| Formula | Space group | Case | Theory | Remark | Result | observed |
|---|---|---|---|---|---|---|
| trigonal YbMg2Sb2 | P-3m1, #164 | biaxial ε∥ = -1.5%, (0001) plane | PET-OMat-S (machine-learned potential) | doubtful: it relaxed to a cell whose proportions differ from the given one's by over 8% | volume 27 Å³ per atom | unstrained YbMg2Sb2 (P-3m1): volume = 28.24 Å³/atom (diffraction) |
| trigonal CoNi2Si6 | P-3m1, #164 | biaxial ε∥ = +1.5%, (0001) plane | TPSS | - | density of states within about 0.2 eV of the Fermi level 0.209 states/eV per atom | - |